the study of doping limits (r²SCAN, against HSE06's band edges) gives rhombohedral InO6Tl3 (R3) a p-type doping limit relative to the valence band maximum of 1.17 eV and an n-type doping limit below the conduction band minimum of -2.63 eV. r2SCAN meta-GGA gives monoclinic germanium dioxide (Cm) a shear modulus of elasticity of 118 GPa and a modulus of elasticity of 292 GPa. Experiment gives GeO2 (amorphous, vitreous) a Young's modulus of 45 GPa (77 K). Experiment gives GeO2 (tetragonal, P42/mnm) a shear modulus of 150 GPa (isotropic average). r²SCAN+rVV10 predicts that TlCuSc2SeS3 (P2/m) has a shear modulus of elasticity of 36 GPa and a modulus of elasticity of 90 GPa. HSE06 hybrid DFT gives orthorhombic BeGd2O4 (Pnma) a volume per atom of 13.6 Å³/atom. HSE06 hybrid DFT predicts that orthorhombic Ag2Ba3O5 (Pbca) has a calculated energy band gap of 1.60 eV. r2SCAN meta-GGA gives the (20-1) surface plane of triclinic Bi3HfO36Ta11Ti (P1) a surface energy γ of 0.91 J m⁻². DD-RSH-CAM with spin-orbit coupling predicts that tetragonal cadmium indium selenide (P-42m) has a calculated energy band gap of 2.07 eV. Experimentally, CdIn2Se4 (P-42m) has a band gap of 1.55 eV (photocurrent spectral response in a photoelectrochemical cell). HSE06 hybrid DFT gives rhombohedral erbium oxyfluoride (remark: 4f levels left out) a calculated energy band gap of 6.87 eV. RPA, on RPBE's structures gives the (131) surface plane of orthorhombic GaGe2Ru3 (Cmmm) (sites: 2) an E_ads^RPA(CO) of -1.58 eV. r2SCAN meta-GGA gives orthorhombic CGaV3 (Cmcm) a volume per atom of 12.0 Å³/atom. G0W0 with the Bethe-Salpeter equation (from r²SCAN) gives tetragonal MoO10TiV2 (P4/n) a calculated optical energy gap from BSE on top of G0W0 of 1.97 eV, a lowest direct exciton energy (G0W0+BSE) of 1.97 eV and a calculated exciton binding energy E_b accounted for in the optical band gap of 0.70 eV. r2SCAN meta-GGA predicts that tetragonal C4IrN4Y (I4/m) has a crystal density of 3.75 g/cm3, an energy above the convex hull of competing phases of 224 meV per atom and a cohesive energy (E_coh) of 6.38 eV/atom. r2SCAN meta-GGA gives hexagonal CoPt2 (P6_3/mmc) a ΔE_f of -0.09 eV/atom. r2SCAN meta-GGA gives trigonal Li31N31Zr16 (P3m1) a ΔE_f of -1.29 eV/atom. r2SCAN meta-GGA gives tetragonal MgRu (P4/nmm) a crystal density of 6.31 g/cm3, an energy above the convex hull of competing phases of 102 meV per atom, a cohesive energy (E_coh) of 4.02 eV/atom and a density of states at the Fermi energy of 0.60 per eV per atom. HSE06 hybrid DFT gives monoclinic Ba5O9Sn2 (C2) a calculated E_g (direct) of 4.16 eV. r2SCAN meta-GGA predicts that cubic LaO12Ta4 (Im-3m) has a volume per atom of 14.4 Å³/atom. the study of adsorption in HSE06+D4 (starting from r²SCAN's structures) predicts that the (001) surface of Hf17Ge18 (P21) (remark: on one of two sides that nearly tie) has a HSE06-D4 E_ad of H of -0.33 eV and a ΔE_H* − ΔE_N* at the HSE06-D4 level of 0.82 eV. r²SCAN+rVV10 gives a neutral Te vacancy in LiBa2BiTe (P63/mmc) a vacancy-induced change in total magnetic moment of 0.00 μ_B. r2SCAN meta-GGA predicts that the (114) surface of Pd4Hg3Cd (I4/mmm) (slab: large) has an energy of hydrogen adsorption with the regularized-restored SCAN (r²SCAN) functional of -0.27 eV, an energy of oxygen adsorption with the regularized-restored SCAN (r²SCAN) functional of 1.72 eV and a hydrogen adsorption energy minus oxygen adsorption energy with the r2SCAN meta-GGA functional of -1.99 eV. r2SCAN meta-GGA predicts that triclinic Al4F30In4MgNi (P-1) has a r2SCAN electronic dielectric constant of 2.28. RPBE gives the (100) surface plane of monoclinic Au2Cu6Pd4Y (Cm) (remark: on the YPd3Au side of (100), C next to Pd, O to Au, Pd and Y) a dissociative chemisorption energy of CO2 with fragments on neighbouring sites at the RPBE level of 0.36 eV. r2SCAN meta-GGA predicts that orthorhombic Ag2Ir2O7 (Imma) has a calculated energy band gap of 0.00 eV. r²SCAN+U predicts that Hg4Ti6Ta4O25 (P-1) has a magnetization M of 0.00 μB per atom. r2SCAN meta-GGA predicts that orthorhombic AgAuRh2Ti3 (Cmmm) has a volume per atom of 15.8 Å³/atom. r2SCAN meta-GGA gives monoclinic SnSrTe2 (Pm) a bulk modulus B_0 of 27 GPa. DFT (PBEsol) gives cubic CaN2Ta (Fd-3m) (compare: mixture) a PBEsol equilibrium volume of 11.78 Å³/atom and a PBEsol formation energy of -1.376 eV/atom. Experiment gives CaN2Ta (R-3m) a formation enthalpy of -643.7 kJ/mol (powder, high-temperature oxide melt drop solution calorimetry). r²SCAN+U predicts that cubic Al4Cu3GdO12 (Im-3) has a ΔE_f of -2.43 eV/atom. HSE06 hybrid DFT predicts that K3Cu3Mo2S7 (P21) has a calculated energy band gap of 0.23 eV. r²SCAN+rVV10 predicts that monoclinic In3O4W2 (P2_1/m) has a ΔE_f of -1.31 eV/atom. HSE06 hybrid DFT gives paracelsian-type Ga2O8Si2Sr a calculated energy band gap of 5.97 eV. HSE06 hybrid DFT predicts that monoclinic CuO8TmW2 (P2/c) (remark: 4f levels left out) has a calculated energy band gap of 2.40 eV.